DFT results

We ran HSE06 hybrid DFT on Zr<sub>4</sub>HfWN<sub>6</sub> [C2/m, no. 12] and found that its atomic volume is 13.3 Å³ per atom. When RbKH<sub>2</sub>S<sub>2</sub>O<sub>6</sub> [P1, no. 1] (-3% uniaxial strain along [001]) is calculated with HSE06 hybrid DFT, the atomic volume is 14.8 Å³ per atom. When C<sub>6</sub>H<sub>6</sub>In<sub>2</sub>F<sub>2</sub>O<sub>4</sub> [P-1, no. 2] (at 2 GPa) is calculated with PET-OMat-S+D3(BJ) (machine-learned potential), the atomic volume is 10.1 Å³ per atom. When SnHf<sub>2</sub>SSe<sub>5</sub> [Cm, no. 8] is calculated with r2SCAN+D3(BJ), the atomic volume is 25.3 Å³ per atom. When RuRh [P-3m1] is calculated with r2SCAN meta-GGA, the atomic volume is 13.7 Å³ per atom. We ran DFT (PBEsol) on AuAgCo6In4 [P3m1] and found that its atomic volume is 14.7 Å³ per atom. When CsNbS2 [P-6m2] is calculated with PET-OMat-S (machine-learned potential), the atomic volume is 23.0 Å³ per atom. When Li<sub>2</sub>GeSe<sub>3</sub> [Cm, no. 8] is calculated with r2SCAN meta-GGA, the atomic volume is 24.0 Å³ per atom. We ran OFR2 on TiNbInC [P-3m1, no. 164] and found that its atomic volume is 15.2 Å³ per atom. We ran PET-OMat-S (machine-learned potential) on La<sub>5</sub>P<sub>4</sub>S [Immm, no. 71] and found that its atomic volume is 27.2 Å³ per atom. When Cu2ZnSi2 [C2/m] (-1% biaxial strain in the (001) plane) is calculated with DFT (PBEsol), the atomic volume is 14.3 Å³ per atom. When Ga<sub>6</sub>AlPSb<sub>6</sub> [Imm2, no. 44] (-1% biaxial strain in the (001) plane) is calculated with DFT (PBEsol), the atomic volume is 26.9 Å³ per atom. When MgPb<sub>5</sub>O<sub>6</sub> [P4mm, no. 99] (at 3 GPa) is calculated with rev-vdW-DF2, the atomic volume is 17.5 Å³ per atom. We ran MACE-MPA-0 (machine-learned potential) on ordered CdS<sub>0.5</sub>Te<sub>0.5</sub> [P4/mmm, no. 123] and found that its atomic volume is 25.1 Å³ per atom. We ran rVV10 on C4H6O2S2 [P-1] (at 6 GPa) and found that its atomic volume is 8.6 Å³ per atom. As measured, C4H6O2S2 (P-1) at ambient pressure has a volume of 10.92 Å³/atom (153 K, diffraction). When In<sub>4</sub>Ga<sub>2</sub>Se<sub>5</sub>S [P3m1, no. 156] (+2.4% uniaxial strain along [1-100]) is calculated with r2SCAN+D3(BJ), the atomic volume is 27.6 Å³ per atom. We ran PBEsol+D3(BJ) on AuS (gold monosulfide) [C2/m, no. 12] (remark: doubtful: it relaxed to a cell whose proportions differ from the given one's by over 8%) and found that its atomic volume is 18.9 Å³ per atom. We ran r2SCAN-L on Ti2SnP [P63/mmc] and found that its atomic volume is 18.1 Å³ per atom. When BaZrPd<sub>2</sub>Sb<sub>2</sub> [P-3m1, no. 164] is calculated with r2SCAN meta-GGA, the atomic volume is 25.0 Å³ per atom. We ran HSE06 hybrid DFT on Ag2Sc2Te3Se [Pc] and found that its atomic volume is 32.7 Å³ per atom. We ran r2SCAN meta-GGA on BaF<sub>2</sub> (barium difluoride) [P4/nmm, no. 129] (-1% uniaxial strain along [110]) and found that its atomic volume is 18.0 Å³ per atom. When unstrained BaF2 (Fm-3m) is measured, the volume is 19.86 Å³/atom (diffraction). When Ga3Al5N7Sb [P3m1] is calculated with PET-MAD-S 1.6 (machine-learned potential), the atomic volume is 12.7 Å³ per atom. We ran rigid-ion Morse (force field) on α-diiron trioxide and found that its atomic volume is 9.5 Å³ per atom. Experimentally, it has a volume of 10.04 Å³/atom (diffraction). When B<sub>5</sub>PAs<sub>4</sub> [R3m, no. 160] is calculated with GFN1-xTB (tight binding), the atomic volume is 12.8 Å³ per atom. When ordered Si<sub>0.5</sub>Sn<sub>0.5</sub> [P-3m1, no. 164] (+2% uniaxial strain along [11-20]) is calculated with CHGNet 0.3.0 (machine-learned potential), the atomic volume is 27.7 Å³ per atom. We ran HSE06+D3 on C6H12As2O8 [P-1] and found that its atomic volume is 11.1 Å³ per atom. We ran MACE-MPA-0 (machine-learned potential) on Mn<sub>2</sub>NiAl<sub>3</sub> [P4/mmm, no. 123] and found that its atomic volume is 12.9 Å³ per atom. When TiMnPd6 [P4/mmm] is calculated with DFT-LDA, the atomic volume is 14.0 Å³ per atom. We ran DFT-LDA on InGa<sub>2</sub>AlSb<sub>4</sub> [Ama2, no. 40] and found that its atomic volume is 29.2 Å³ per atom. When Cu4ZnCdO8 [F-43m] is calculated with r2SCAN meta-GGA, the atomic volume is 10.8 Å³ per atom. When ordered TiS<sub>0.5</sub>Se<sub>1.5</sub> [P-1, no. 2] is calculated with r2SCAN+D3(BJ), the atomic volume is 21.8 Å³ per atom. We ran DFT (PBEsol) on Sr3Ru2O7 [I4/mmm] (-2% biaxial strain in the (110) plane) and found that its atomic volume is 12.6 Å³ per atom. Measurements on unstrained Sr3Ru2O7 (I4/mmm) find a volume of 12.96 Å³/atom (diffraction).